As measured, CuCrO2 (R-3m) has an ordered moment of 2.8 μB (for Cr, give or take 0.2, the largest moment of an elliptical helix, at 5 K, by neutron diffraction, on a single crystal). We ran rev-vdW-DF2 on copper chromium oxide (CuCrO2) (space group C2/m, No. 12) and found that its maximum spin magnetic moment on a single atom is 2.683 Bohr magnetons.
As measured, ZrO2 (Fm-3m) has a band gap of 5.8 eV (cubic fluorite, indirect). When fluorite ZrO2 is calculated with GW (G0W0@LDA), the computed Eg is 5.0 eV.
When Zr2SiN4 (space group Cc, No. 9) is calculated with SevenNet-0 (machine-learned potential), the B0 is 150 GPa.
When Pb4AsTe2Br (space group P1, No. 1) (atomic ordering with Cm symmetry) is calculated with LDA (remark: doubtful: it includes the strain energy of another functional's geometry), the energy difference ΔE with respect to the C2/m ordered configuration is 0.393 meV atom⁻¹.
When AlB2N3 (space group P63mc, No. 186) is calculated with HSE06@PBE, the computed Eg^dir is 6.535 eV.
When magnesite (MgCO3) (space group R-3c, No. 167) ((0001) plane strained biaxially by +3%) is calculated with PBE, the computed Eg is 5.0 eV.
We ran PBE on HfZrNbN3 (space group P3m1) (+0.5% biaxial strain in the (0001) plane) and found that its lattice constant a is 3.221 angstrom, its c is 7.769 angstrom, its density ρ is 9.628 g/cc, its mean nearest-neighbour distance is 2.245 angstrom, its d_min(N–first shell) is 2.234 angstrom and its d_max from N to its first coordination shell is 2.324 angstrom.
We ran MACE-MPA-0 (machine-learned potential) on ScNiSb (space group F-43m) (on the lattice of ScPtSb) and found that its minimum optical phonon frequency ω_min at the Γ point (imaginary modes negative) is 153.7 cm⁻¹.
When scandium indium nitride (Sc3InN4) (space group Pm-3m, No. 221) is calculated with HSEsol, the computed Eg is 1.4 eV.
We ran LDA on intermetallic YNi4Al8 (space group I4/mmm, No. 139) and found that its electronic DOS in a window of about ±0.4 eV centered on the Fermi energy is 0.365 states/eV per atom.
We ran GW (G0W0@LDA) on AlTaO4 (space group P-4m2) (at 3 GPa) and found that its computed Eg is 5.0 eV.
We ran MACE-MPA-0 (machine-learned potential) on PbGe2SeTe2 (space group P3m1, No. 156) and found that its ΔHf is -0.2 eV/atom.
We ran GFN1-xTB (tight binding) on B2NP (space group Pmm2, No. 25) (remark: doubtful) and found that its volume is 12 A^3/atom.
When GeTiO3 (space group P4mm, No. 99) is calculated with PET-MAD-S 1.6 (machine-learned potential), the volume is 13 A^3/atom.
When MgZnSi2O6 (space group Cm, No. 8) is calculated with MACE-MPA-0 (machine-learned potential), the volume is 11 A^3/atom.
Experiment gives unstrained TiO2 (rutile, P42/mnm) a smallest direct gap of 3.2 eV. We ran GW (G0W0@PBE) on rutile TiO2 (space group P42/mnm) (+2% uniaxial strain along [100], other dimensions held) and found that its computed Eg^dir is 3.261 eV.
When MoSeTe (space group P-6m2, No. 187) ((0001) plane strained biaxially by -2%) is calculated with LDA, the minimum optical phonon frequency ω_min at the Γ point (imaginary modes negative) is 31.08 cm⁻¹.
In experiments on unstrained HfS2 (P-3m1), the band gap is 2.0 eV (indirect). When CdI2-type HfS2 ((0001) plane strained biaxially by -1%) is calculated with GW (G0W0@PBE), the computed Eg is 1.7 eV.
When FeTaP2I2 (space group P-6m2, No. 187) ((0001) plane strained biaxially by +0.8%) is calculated with PBE+D3(BJ), the net spin moment is 0.2 μB per atom.
We ran LDA on cadmium zinc selenide (Cd3ZnSe4) (space group Pc, No. 7) (remark: doubtful: it includes the strain energy of another functional's geometry) and found that its energy difference ΔE with respect to the P21 ordered configuration is 2.855 meV atom⁻¹.
When PtPdTe2Se2 (space group P3m1) (+3% uniaxial strain along [11-20]) is calculated with PET-MAD-S 1.6 (machine-learned potential), the total energy per atom referenced to zero strain is 5.762 meV atom⁻¹ and the uniaxial stress σ (positive in tension) is 2.676 GPa.
When intermetallic Cd3Zn5 (space group Pmm2, No. 25) (under 3 GPa) is calculated with PET-MAD-S 1.6 (machine-learned potential) (remark: doubtful: it relaxed to a cell whose proportions differ from the given one's by over 8%), the volume is 16 A^3/atom.
When magnesium zinc oxide (MgZnO2) (space group P3m1, No. 156) (-0.75% axial strain in the [11-20] direction) is calculated with PET-OMAD-S (machine-learned potential), the total energy per atom referenced to zero strain is 0.238 meV atom⁻¹ and the uniaxial stress σ (positive in tension) is -0.880 GPa.
As measured, ZrN (Fm-3m) has a volume of 11.99 Å³/atom (diffraction). We ran PBE on rock salt ZrN (space group Fm-3m, No. 225) and found that its volume is 12 A^3/atom.